First-principles data

Calculations on MoHf2S6 in R-3 with optB88-vdW yield an electronic DOS in a window of about ±0.2 eV centered on the Fermi energy of 0.421 states/eV per atom, a spin polarization around the Fermi energy of 87.46 % and a largest atomic spin magnetic moment of 1.474 μB.
With PET-OMat-S (machine-learned potential), we obtain for Ni3 S1 in #63 (+4.5% isotropic strain within the (001) plane) a strain energy of 25.26 meV atom⁻¹ and an average in-plane stress (tensile positive) of 7.146 GPa.
Calculations on C2 F4 Lu3 Y1 in #8 with DFT (PBEsol) (remark: doubtful: two programs disagree under PBEsol) yield a volume of 16.3 A^3/atom.
Calculations on Nb1 Re1 S3 Se1 in #156 with DFT-LDA (remark: doubtful: it includes the strain energy of another functional's geometry) yield a formation enthalpy of -0.80 eV per atom.
With DFT (PBEsol), we obtain for O3 Ti1 Zn1 in #36 (+3% [010] uniaxial strain, lateral dimensions fixed) (remark: without LO-TO splitting) a highest-frequency Γ mode without LO–TO splitting of 749 1/cm.
With r2SCAN meta-GGA, we obtain for Hg1 P2 in #194 (remark: doubtful: it relaxed to a cell whose proportions differ from the given one's by over 8%) a formation enthalpy of 0.03 eV per atom.
Calculations on Au1 O8 Rb1 Se2 in #2 with r2SCAN meta-GGA yield a volume of 16.2 A^3/atom. In the lab, Au1 O8 Rb1 Se2 (C2/m) shows a volume of 15.55 Å³/atom (diffraction).
Calculations on C2 Cr1 in #191 (constrained to the CrB2 lattice) with r2SCAN+SOC yield an electronic DOS in a window of about ±0.2 eV centered on the Fermi energy of 0.360 states/eV per atom, a largest atomic spin magnetic moment of 2.909 μB and a maximum absolute site-resolved orbital moment m_orb of 0.026 μB.
With r2SCAN-L, we obtain for Sc3 Zr1 in #123 a calculated energy band gap of 0.00 eV.
With DFT (PBEsol), we obtain for Al3 Cu1 Y2 in #156 an electronic DOS in a window of about ±0.2 eV centered on the Fermi energy of 0.469 states/eV per atom, a shear modulus (VRH average) of 54.23 GPa, a Hill Young's modulus E_H of 132.5 GPa, a second-order elastic constant C11 of 160.9 GPa, a second-order elastic constant C12 of 55.93 GPa and a second-order elastic constant C13 of 50.70 GPa.
Calculations on Mo1 Nb3 W4 in #8 with r2SCAN meta-GGA (remark: without LO-TO splitting) yield a highest-frequency Γ mode without LO–TO splitting of 281 1/cm.
Calculations on Co1 Si1 Zn1 in #11 with HSE06 hybrid DFT (remark: without LO-TO splitting) yield a highest-frequency Γ mode without LO–TO splitting of 453 1/cm.
Calculations on Al1 Cs2 F8 Ga1 in #139 with RPA@r2SCAN yield a formation enthalpy of -3.30 eV per atom.
With WC, we obtain for Al2 Ta1 W1 in #65 an electronic DOS in a window of about ±0.2 eV centered on the Fermi energy of 0.600 states/eV per atom and a mean Fermi speed of 5.466 10⁵ m/s.
With DFT-LDA, we obtain for C1 Ge2 Sn1 in #160 (+2% isotropic strain within the (0001) plane) an electronic DOS in a window of about ±0.2 eV centered on the Fermi energy of 0.068 states/eV per atom.
Calculations on Ge1 Si4 Sn1 in #44 with DFT (PBEsol) yield a lowest zone-centre optic mode frequency (negative when imaginary) of 72.17 1/cm, a lattice thermal conductivity (κ_xx + κ_yy + κ_zz)/3 at 300 K of 43.15 W/(m·K) and an orientation-averaged phonon thermal conductivity at 300 K for isotopically pure material of 48.34 W/(m·K).
Calculations on ScIn3GaN5 in R3m with MS2 yield an electron effective mass m* of 0.09 m₀.
Calculations on As1 Bi3 Cd4 K2 Na2 in #107 with r2SCAN meta-GGA yield a crystal density of 5.812 g/cm3, a ⟨d_NN⟩ of 3.079 Å, a unit-cell edge length a of 6.703 Å, a c of 16.22 Å, a Bi–neighbour distance averaged over the 4 closest atoms of 3.031 Å and an As–neighbour distance averaged over the 4 closest atoms of 2.833 Å.
With HSE06 hybrid DFT, we obtain for Au2 Cd1 Se3 Si1 Te1 in #8 a Se–neighbour distance averaged over the 3 closest atoms of 2.477 Å.
With vdW-DF3-opt1, we obtain for Ba6 Ge1 O2 Si1 in #44 (pressure: 2 GPa) a volume of 28.8 A^3/atom.
With rev-vdW-DF2, we obtain for antiperovskite Y3TlC in #221 a lowest zone-centre optic mode frequency (negative when imaginary) of 78.75 1/cm.
With r2SCAN meta-GGA, we obtain for Sn6Si5Ge in Cm a formation enthalpy of 0.10 eV per atom.
Calculations on Ni5 Ta1 in #65 (-2.25% biaxial strain in (001), no Poisson relaxation) with r2SCAN meta-GGA yield an electronic DOS in a window of about ±0.2 eV centered on the Fermi energy of 0.747 states/eV per atom, a strain energy of 19.95 meV atom⁻¹ and an average in-plane stress (tensile positive) of -13.10 GPa.
Calculations on Bi1 In1 O8 Ta2 in #2 (-1.6% isotropic strain within the (001) plane) with r2SCAN meta-GGA yield a strain energy of 5.370 meV atom⁻¹ and an average in-plane stress (tensile positive) of -4.277 GPa.